Calculated properties

Task: estimate the r2SCAN result for L12 ScGa3 (space group Pm-3m) (remark: doubtful).
Answer: e-ph coupling constant 0.582
In experiments on ScGa3 (Pm-3m), the electron–phonon coupling constant is 0.45 (by McMillan's formula, inverted McMillan formula from Tc and the Debye temperature).

Task: estimate the r2SCAN result for fluorite-type AuGa2 (uniaxially strained by +2.4% along [001], zero transverse strain).
Answer: resistivity–mean free path product in the basal plane 10.70 10⁻¹⁶ Ω m², bulk resistivity × MFP, c direction 9.818 10⁻¹⁶ Ω m², E_strain 2.929 meV per atom and uniaxial tensile stress (negative in compression) 2.159 GPa

Q: What does PET-OMAD-S (machine-learned potential) give for cubic AlP?
A: The average lattice thermal conductivity at room temperature is 87.05 W m-1 K-1 and the average κL at room temperature (isotopically pure) is 87.05 W m-1 K-1.
Experimentally, AlP (F-43m) has a thermal conductivity of 92 W/(m K) (sphalerite, 300 K).

Task: estimate the HSE06@PBE result for Ca3BN3 (space group P4/mmm, #123).
Answer: computed minimum direct band gap 1.637 eV